First-principles data

We ran GGA-PBE on Cd2SSe (P4/mmm) and found that its mean atomic volume is 22 Å³/atom.

When CdZnC4N4S4 (I-4) (+1.2% uniaxial strain along [001]) is calculated with GGA-PBEsol, the mean atomic volume is 21 Å³/atom.

When CdSn2ZnO4 (Pmm2) is calculated with MACE-MPA-0 (machine-learned potential) (remark: doubtful: it relaxed to a cell whose proportions differ from the given one's by over 8%), the mean atomic volume is 16 Å³/atom.

When nickeline (NiAs) (P63/mmc) is calculated with AM05, the mean atomic volume is 14 Å³/atom. Measurements on it find a volume of 14.07 Å³/atom (diffraction).

We ran r²SCAN on B2 IrAl and found that its mean atomic volume is 13 Å³/atom.

We ran PET-MAD-S 1.6 (machine-learned potential) on 2H-gallium antimonide (at 2 gigapascals) and found that its mean atomic volume is 28 Å³/atom.

We ran rSCAN on HfWCN (P3m1) and found that its mean atomic volume is 11 Å³/atom.

When InBPAs (Pm) is calculated with PET-OMat-S (machine-learned potential), the mean atomic volume is 19 Å³/atom.

When fcc Fe (Fm-3m) is calculated with CHGNet 0.3.0 (machine-learned potential) (remark: not the ground state), the mean atomic volume is 11 Å³/atom. When it is measured, the volume is 11.89 Å³/atom (diffraction).

When GaPbTe (R-3m) is calculated with DFT-LDA, the mean atomic volume is 31 Å³/atom.

When Ni7Pd (Fm-3m) is calculated with EAM (force field), the mean atomic volume is 11 Å³/atom.

We ran PET-OMAD-S (machine-learned potential) on CdHgSTe (R3m) and found that its mean atomic volume is 30 Å³/atom.

When rock-salt HgS (Fm-3m) is calculated with MACE-MPA-0 (machine-learned potential), the mean atomic volume is 22 Å³/atom. As measured, HgS (F-43m) has a volume of 25.05 Å³/atom (diffraction).

We ran SevenNet-0 (machine-learned potential) on SnSi11 (C222) and found that its mean atomic volume is 16 Å³/atom.

We ran RPBE on WTiO4 (Pnc2) and found that its mean atomic volume is 11 Å³/atom.

When RuAl (P-6m2) is calculated with DFT-LDA, the mean atomic volume is 13 Å³/atom. As measured, RuAl (Pm-3m) has a volume of 13.39 Å³/atom (diffraction).